Fe3Ni2 [P4/mmm], +2.4% biaxial strain in the (001) plane / PBE / magnetization M: 1.85 μ_B/atom; vs measured: unstrained Fe0.6Ni0.4 (alloy, Fm-3m): saturation moment per atom = 1.673 μB (5 K, SQUID magnetometry)
GaScO3 [R3c], -1.6% uniaxial strain along [11-20] / PET-OMAD-S (machine-learned potential) / strain energy: 1.720 meV per atom / uniaxial stress σ (positive in tension): -3.254 GPa
WMoSe4 [P-6m2] / vdW-DF-C09 / mean atomic volume: 20.2 Å³ per atom
Cr2AlNbTe6 [R3, no. 146] / PBE / magnetization M: 0.41 μ_B/atom
ordered InSe0.5S0.5, freestanding sheet, in-plane ε_xx = ε_yy = -1.5% / PBEsol / strain energy: 3.756 meV per atom / average in-plane stress σ_2D (+ tensile, − compressive): -1.206 N/m
ordered In0.5Al0.5Sb [R3m, no. 160], under biaxial strain of +1.5% in the (0001) plane / PBEsol / cell length a: 4.551 Å / unit-cell edge length c: 21.78 Å / density: 4.913 g/cm³ / ⟨d_NN⟩: 2.720 Å / shortest In–X distance (X in the first shell): 2.805 Å / longest In bond length in the first coordination shell: 2.826 Å
CdSiCSe [P3m1], on the lattice of CdSiCS / PBEsol / ⟨d_NN⟩: 2.018 Å / average distance from the Se site to its 3 nearest neighbors: 2.455 Å
3C-silicon carbide [F-43m, no. 216], under biaxial strain of +2% in the (111) plane / PBEsol / frequency of the lowest Γ-point optical mode (negative values denote imaginary frequencies): 747.8 cm⁻¹ / one-third of the trace of the high-frequency dielectric tensor: 7.154 / zero-frequency electronic refractive index (directional average): 2.675 / linear birefringence (e-ray index minus o-ray index): -0.036; vs measured: unstrained SiC (3C, F-43m): electronic permittivity = 6.52; unstrained SiC (3C, zincblende, F-43m): refractive index = 2.7 (298 K); unstrained SiC (phase not stated): size of the birefringence = 0.043 (single crystal, at 589 nm)
Zr3Nb2O10 [C2/m, no. 12], -2.4% [100] uniaxial strain / PBEsol / cell length a: 11.50 Å / cell parameter along the b axis: 3.596 Å / unit-cell edge length c: 8.703 Å / density: 6.541 g/cm³ / ⟨d_NN⟩: 2.137 Å / shortest O–X distance (X in the first shell): 2.115 Å
Cr3MoO12 [P4mm] / PBEsol / heat of formation: -1.57 eV/atom
ordered In0.75Ga0.25Te0.25Se0.75 [Pm, no. 6], under biaxial strain of -0.75% in the (001) plane / PBEsol+D3 / calculated minimum vertical band gap: 0.392 eV
MnCoPt3Pd3 [P-4m2, no. 115] / PET-OMat-S (machine-learned potential) / C44: 93.31 GPa / ν_VRH: 0.330 / polycrystalline longitudinal sound velocity: 4.276 km s⁻¹ / transverse acoustic velocity v_T in polycrystalline form: 2.153 km s⁻¹ / θ_D^el: 292.7 K
CuAl3 [P6_3/mmc, no. 194] / PET-OMAD-S (machine-learned potential) / heat of formation: 0.04 eV/atom
bcc niobium / SevenNet-l3i5 (machine-learned potential) / mean atomic volume: 18.3 Å³ per atom; vs measured: volume = 18.56 Å³/atom (diffraction)
CuZn5O6 [P3m1, no. 156] / PBE / magnetization M: 0.04 μ_B/atom
Sb2PI [P3m1, no. 156] / r2SCAN+D3(BJ) / mean atomic volume: 28.5 Å³ per atom
RbCoP3O9 [P-6c2] / PBE+U / maximum site-projected spin moment: 2.790 μB
Ta4Al3C6 [P63/mmc] / PBEsol / average DOS within approximately ±0.4 eV of the Fermi level: 0.192 states/eV per atom
Li3InN2 [I4_1/amd, no. 141] / PBEsol / density: 3.949 g/cm³ / ⟨d_NN⟩: 1.942 Å / cell length a: 7.362 Å / unit-cell edge length c: 10.16 Å / average distance from the In site to its 2 nearest neighbors: 2.042 Å
ZnSnSe2 [P-6m2, no. 187] / r2SCAN+rVV10 (remark: doubtful: the cell isn't fully relaxed) / calculated energy gap: 0.47 eV
Sr2ZrTiO6 [P4/mmm] / r2SCAN+rVV10 / C33: 350.9 GPa / C44: 96.92 GPa
C [Fd-3m], +3% biaxial strain in the (001) plane / PBEsol (remark: without LO-TO splitting) / top zone-centre optical mode: 1256 cm⁻¹; vs measured: unstrained C (diamond, Fd-3m): highest zone-centre phonon = 1332 cm⁻¹ (single crystal, Raman)
ordered GaP0.5As0.25Sb0.25 [Cm, no. 8] / GFN1-xTB (tight binding) / θ_D^el: 300.6 K
AgCu2Sb [F-43m, no. 216] / r²SCAN / mean atomic volume: 16.6 Å³ per atom